Computed values

GeC [R-3m], ε_biax = +1.2% in the (0001) plane / DFT (PBEsol) / atomic volume: 12.5 A^3/atom
PtAgCu2 [I-4m2] / r2SCAN meta-GGA / bulk modulus B: 166 GPa
Ti2O3 [P-3m1] / RPBE / electronic DOS in a window of about ±0.2 eV centered on the Fermi energy: 0.424 states/eV per atom
MoW3 [Pm-3m] / WC / electronic DOS in a window of about ±0.2 eV centered on the Fermi energy: 1.273 states/eV per atom / mean Fermi velocity ⟨vF⟩: 4.295 10⁵ m/s
AlN, ε_biax = -2.25% in the (0001) plane / DFT (PBEsol) (remark: without LO-TO splitting) / maximum zone-center phonon frequency (no LO-TO splitting): 735 cm⁻¹ [experiment: AlN (F-43m): highest zone-centre phonon 646 cm⁻¹ (film, infrared spectroscopic ellipsometry)]
SrSnP [P4/nmm] / DFT (PBEsol) / E_f: -0.78 eV atom⁻¹
InAl [P4/mmm] / PET-MAD-S 1.6 (machine-learned potential) (remark: doubtful: it relaxed to a cell whose proportions differ from the given one's by over 8%) / atomic volume: 20.8 A^3/atom
Nb2TaC3 [P-3m1] / r2SCAN meta-GGA / basal-plane resistivity scaling figure of merit (ρ0λ): 8.063 10⁻¹⁶ Ω m² / ρλ along the c-axis: 8.343 10⁻¹⁶ Ω m² / VRH Poisson's ratio: 0.224 / vL (polycrystal): 7.820 km/s / polycrystalline transverse sound velocity: 4.663 km/s / Debye characteristic temperature from elastic data: 686.7 K
zinc-blende GaSb [F-43m], at 0.5 GPa / DFT-LDA / atomic volume: 27.9 A^3/atom
YNaSe2 [R-3m] / DFT-LDA / GH: 28.89 GPa / Hill Young's modulus EH: 71.56 GPa / C11: 99.54 GPa / C12: 26.57 GPa / C13: 26.07 GPa
B2NP [P3m1], ε_biax = +0.75% in the (0001) plane / PBE0 / computed minimum direct band gap: 2.667 eV
Au, pressure: 3 GPa / EAM (force field) / atomic volume: 16.6 A^3/atom [experiment: Au (Fm-3m) at ambient pressure: volume 16.88 Å³/atom (293 K, diffraction)]
antifluorite Na2S, pressure: 4 GPa / B3LYP / computed minimum direct band gap: 4.408 eV
Pt / DFT (PBE) / electronic DOS in a window of about ±0.2 eV centered on the Fermi energy: 1.764 states/eV per atom / mean Fermi velocity ⟨vF⟩: 4.364 10⁵ m/s / orientationally averaged unscreened plasma frequency: 8.857 eV / direction-averaged ρλ: 3.483 10⁻¹⁶ Ω m² [experiment: plasma energy 6.6 eV (300 K, infrared Drude fit)]
Li4H3Cl [Pm-3m] / PET-OMAD-S (machine-learned potential) / GH: 28.81 GPa / Hill Young's modulus EH: 66.98 GPa / ω_max(Γ) of the simulation cell: 724.2 cm⁻¹ / VRH Poisson's ratio: 0.162 / vL (polycrystal): 7.670 km/s / polycrystalline transverse sound velocity: 4.870 km/s
V2Ti4CN [P-3m1], lattice fixed to that of Ti4Al2CN / r2SCAN meta-GGA / electronic DOS in a window of about ±0.2 eV centered on the Fermi energy: 1.108 states/eV per atom
HfZrN2 [P-6m2] / r2SCAN meta-GGA / electronic DOS in a window of about ±0.2 eV centered on the Fermi energy: 0.256 states/eV per atom
IrNb [P4/mmm] / DFT (PBEsol) / unit-cell parameter a: 2.839 Å / cell parameter along the c axis: 3.852 Å / density: 15.25 g/cm³ / mean NN distance: 2.782 Å [experiment: a = 2.85, c = 3.861 Å (diffraction), density 15.2 g/cm³ (L1_0)]
B3 AlP, ε_biax = -4.5% in the (001) plane / DFT (PBEsol) / density: 2.474 g/cm³ / mean NN distance: 2.333 Å / shortest bond length from Al to its first coordination sphere: 2.333 Å / largest Al–ligand distance in the first coordination shell: 2.333 Å / strain perpendicular to the (001) plane: 4.406 % [experiment: unstrained AlP (cubic, F-43m): density 2.4 g/cm³ (300 K)]
Ga2CS [P63/mmc] / DFT-LDA (remark: doubtful: it includes the strain energy of another functional's geometry) / E_f: 0.24 eV atom⁻¹
wurtzite CdS, pressure: 3 GPa / DFT-LDA / average electron effective mass: 0.12 m₀ [experiment: CdS (hexagonal, P63mc) at ambient pressure: electron mass 0.21 m_e]
CaO / r2SCAN meta-GGA / atomic volume: 13.9 A^3/atom [experiment: volume 13.95 Å³/atom (298 K, diffraction)]
Al2Ta [Fmmm], lattice fixed to that of TaW2 / DFT-LDA / computed energy band gap: 0.00 eV
ceria (CeO2) [Fm-3m], -2% uniaxial deformation along [111] / DFT (PBEsol) (remark: doubtful) / hole eff. mass (directional harmonic avg.): 1.343 m₀
VMoC2 [P-3m1] / DFT (PBEsol) / bulk modulus B: 331 GPa
YNiSb [F-43m], at 4.5 GPa / PET-OMat-S (machine-learned potential) / κl,avg (300 K): 10.68 W/m-K / mean phonon thermal conductivity κph at room temperature, excluding phonon-isotope scattering: 11.01 W/m-K [experiment: YNiSb (F-43m) at ambient pressure: thermal conductivity 2.3 W/(m K) (300 K, lattice part)]
TaW3 [Pm-3m] / PET-OMAD-S (machine-learned potential) / lowest zone-centre optic mode frequency (negative when imaginary): 88.66 cm⁻¹
CuNiAl3 [P3m1] / DFT (PBEsol) / electronic DOS in a window of about ±0.2 eV centered on the Fermi energy: 0.198 states/eV per atom / GH: 87.68 GPa / Hill Young's modulus EH: 214.8 GPa / C11: 238.2 GPa / C12: 81.60 GPa / C13: 59.50 GPa
AgLi3Cl4 [Pm-3m] / PET-OMAD-S (machine-learned potential) / GH: 16.05 GPa / Hill Young's modulus EH: 42.62 GPa / ω_max(Γ) of the simulation cell: 232.4 cm⁻¹ / mixing energy relative to AgCl and LiCl in the Fm-3m structure: 26.07 meV atom⁻¹ / VRH Poisson's ratio: 0.328 / vL (polycrystal): 4.482 km/s
zinc-blende HgSe [F-43m], at 4 GPa / r2SCAN meta-GGA / unit-cell parameter a: 6.055 Å / density: 8.365 g/cm³ / mean NN distance: 2.622 Å / shortest bond length from Hg to its first coordination sphere: 2.622 Å / largest Hg–ligand distance in the first coordination shell: 2.622 Å / ΔV/V0: -6.536 % [experiment: HgSe (F-43m) at ambient pressure: density 8.25 g/cm³ (300 K); HgSe (zincblende, F-43m) at ambient pressure: a = 6.085 Å (293 K)]
AlInSc2N4 [R3m] / PBEsol on HSE06 bands+SOC / one-third of the trace of the electron mobility tensor at room temperature: 226.8 cm²/(V s) / electron mobility in the ab plane at room temperature: 253.5 cm²/(V s) / electron mobility along the c axis at room temperature: 173.3 cm²/(V s) / isotropically averaged hole mobility (T = 300 K): 111.8 cm²/(V s) / basal-plane hole mobility at room temperature: 68.72 cm²/(V s) / hole drift mobility μp (∥ c, T = 300 K): 197.9 cm²/(V s)
moissanite-6H (SiC), P63mc (form 2) before relaxation / DFT-LDA / computed minimum direct band gap: 3.084 eV [experiment: SiC (3C, F-43m): smallest direct gap 6.0 eV (298 K)]